Calculated properties

| crystal | symmetry | system | expt. | functional | remark | result |
|---|---|---|---|---|---|---|
| Cr2MoRh6Pt3 | C2/m, No. 12 | - | - | GAM | - | ΔH_f -0.18 eV/atom |
| Ba2IrCu | R3m | at 2 GPa | - | HSE06 | - | calculated band-gap energy 0.00 eV |
| In6Al2Sb5As3 | Cm, No. 8 | - | - | HSE06 | - | calculated band-gap energy 0.53 eV |
| WPtNi | I4mm | - | - | HSE06 | - | ΔH_f -0.09 eV/atom |
| Hg3Zn5S5Se3 | P3m1, No. 156 | (0001) biaxial strain, ε = +1.2% | - | r²SCAN | - | ΔE vs. the undeformed cell 2.200 meV atom⁻¹; average in-plane stress (σ_xx + σ_yy)/2 (tensile > 0) 1.258 GPa |
| 4H-copper | - | - | - | HSE06 | doubtful | average band velocity magnitude at E_F 13.78 10⁵ m/s |
| RbICl2 | R-3m | - | - | r²SCAN | - | orientationally averaged effective hole mass (harmonic average) 1.360 m0 |
| TiHfCN | Pmm2 | on the lattice of TiNbCN | - | HSE06 | - | density of states within about 0.2 eV of the Fermi energy 0.346 states/eV per atom; average band velocity magnitude at E_F 4.062 10⁵ m/s |
| MgCd4SeTe4 | Imm2 | - | - | PBEsol | doubtful | static dielectric constant 10.9 |
| InAsS3Se | P1, No. 1 | - | - | SevenNet-l3i5 (machine-learned potential) | - | lowest zone-center optical phonon frequency (negative if imaginary) 53.87 cm⁻¹ |
| Ca10CuAg | I4/mmm, No. 139 | - | - | HISS | - | density of states within about 0.4 eV of the Fermi energy 0.782 states/eV per atom |
| chalcopyrite silver gallium disulfide | I-42d, No. 122 | ε_[110] = +1.2%, uniaxial | unstrained AgGaS2 (I-42d): a = 5.757 Å, density 4.58 g/cm³ | HSE06 | - | lattice constant a 5.806 Å; length of lattice vector c 10.37 Å; mass density 4.593 g cm⁻³; ⟨d_NN⟩ 2.362 Å; shortest S nearest-neighbour distance 2.291 Å; d_max from S to its first coordination shell 2.584 Å |
| V6GeAs | Pm-3 | - | - | PBEsol | - | ΔH_f -0.46 eV/atom |
| In2Al4P3As3 | P3m1 | +2% biaxial strain in the (0001) plane | - | PBE0 | - | calculated band-gap energy 2.26 eV |
| Nb2PdSi2 | Immm | +1.5% uniaxial strain along [100], other dimensions held | - | PBEsol | - | density of states within about 0.2 eV of the Fermi energy 0.339 states/eV per atom; ΔE vs. the undeformed cell 3.369 meV atom⁻¹; uniaxial tensile stress (negative in compression) 4.773 GPa |
| RbLuRuH6 | F-43m, No. 216 | - | - | LDA | doubtful | orientationally averaged effective hole mass (harmonic average) 3.783 m0 |
| Al6P2AsSb3 | P3m1, No. 156 | (11-20) biaxial strain, ε = -3% | - | PBEsol | - | atomic volume 24.1 Å³/atom |
| Zn7S2Se2Te3 | R3m, No. 160 | - | - | PET-OMat-S (machine-learned potential) | - | K_0 51 GPa |
| HfSnSe2Te2 | P-3m1, No. 164 | - | - | r²SCAN | - | calculated band-gap energy 0.00 eV |
| ScSb2S4Br | C2/m, No. 12 | - | - | BEEF-vdW | - | orientationally averaged effective hole mass (harmonic average) 0.584 m0; VRH shear modulus G 17.37 GPa; isotropic Young's modulus in the Voigt–Reuss–Hill (VRH) scheme 42.58 GPa; Poisson's ratio (Hill) 0.226; longitudinal wave velocity of the polycrystalline aggregate 3.506 km s⁻¹ |
| NaYS2 | R3m | - | - | r²SCAN | - | isotropic average of the lattice thermal conductivity tensor at 300 K 4.092 W/(m·K); κ_L (⊥ c, 300 K) 5.232 W/(m·K); phonon thermal conductivity along the c-axis at 300 K 1.811 W/(m·K); average lattice thermal conductivity of the isotopically pure crystal at 300 K 4.102 W/(m·K) |
| NiAs-type PtSn | - | - | volume 19.91 Å³/atom (diffraction) | r²SCAN | - | atomic volume 20.3 Å³/atom |
| Li5PSe | P4/mmm, No. 123 | - | - | HSE06 | - | calculated band-gap energy 1.95 eV |
| Ag2Ni3As | R-3m | - | - | PBEsol | - | elastic constant C33 315.5 GPa; elastic constant C44 60.32 GPa; direction-averaged ω_p 3.672 eV; ħω_p,ab 3.452 eV; c-axis Drude plasma frequency 4.076 eV; orientationally averaged ρλ figure of merit 12.05 10⁻¹⁶ Ω m² |
| Ga2AlP2As | Imm2, No. 44 | - | - | SevenNet-0 (machine-learned potential) | - | lowest zone-center optical phonon frequency (negative if imaginary) 100.7 cm⁻¹ |
| carborundum | Cmmm, No. 65 | at a pressure of 4 GPa | SiC (R3m) at ambient pressure: volume 10.36 Å³/atom (diffraction) | r2SCAN+D3(BJ) | - | atomic volume 13.8 Å³/atom |
| Cu2Zn3 | R-3m | on the lattice of Pd2Zn3 | - | r²SCAN | - | ⟨d_NN⟩ 2.563 Å; mean distance d_avg of the 14 nearest atoms from the Cu site 2.810 Å |
| Mg2IrAl3 | R-3m, No. 166 | - | - | PBEsol | - | K_0 106 GPa |
| Zr2SSeTe2 | P3m1, No. 156 | at a pressure of 0.5 GPa | - | HSE06+D3(BJ) | - | calculated band-gap energy 0.00 eV |
| Pb4ZnTeSe4 | I4/m | - | - | GFN1-xTB (tight binding) | - | elastic constant C44 15.66 GPa; Poisson's ratio (Hill) 0.318; longitudinal wave velocity of the polycrystalline aggregate 3.565 km s⁻¹; transverse elastic wave velocity in the polycrystal 1.841 km s⁻¹; θ_D from elastic constants 205.8 K |
| Ba2SbAsO7 | Imma | - | - | AM05 | doubtful: it includes the strain energy of another functional's geometry | alloy formation enthalpy from the Imma parent compounds Ba2Sb2O7 and Ba2As2O7 -25.14 meV atom⁻¹ |
| KPN2 | Fd-3m | - | - | MACE-MPA-0 (machine-learned potential) | - | ΔH_f -0.55 eV/atom |